First-principles data

Task: estimate the DFT-r2SCAN result for rhombohedral LiNSTh in R-3m (using the LiThNSe cell parameters) (remark: without LO-TO splitting).
Answer: highest-frequency Γ mode without LO–TO splitting 560 cm⁻¹

Task: estimate the DFT-PBEsol result for tetragonal Li2O in P4_2/mnm (+3% biaxial strain parallel to (001)).
Answer: average volume per atom 10 Å³/atom
Measurements on unstrained Li2O (Fm-3m) find a volume of 8.22 Å³/atom (diffraction).